Computed values

1. Nd₂MnIr₄As₃ (neodymium manganese iridium arsenide) in P4̄m2, #115: r²SCAN density of states within about 0.2 eV of the Fermi energy 0.543 states/eV per atom, spin polarization ratio near the Fermi energy 14.93 %, largest single-site spin moment (m_max) 3.771 μB
2. LaLuO₃ (lanthanum lutetium oxide) in Imma, #74: PBEsol lowest zone-centre optic mode frequency (negative when imaginary) -60.42 cm⁻¹
3. La3V2O7 in I4/mmm: PBEsol (remark: not the ground state; doubtful: differences from other cells or methods may come from unequal k-meshes, smearings or other settings) largest single-site spin moment (m_max) 0.781 μB
4. Zr3N4 in Pnma: HSE06 theoretical energy gap 2.0 eV [experiment: band gap 1.8 eV (optical absorption)]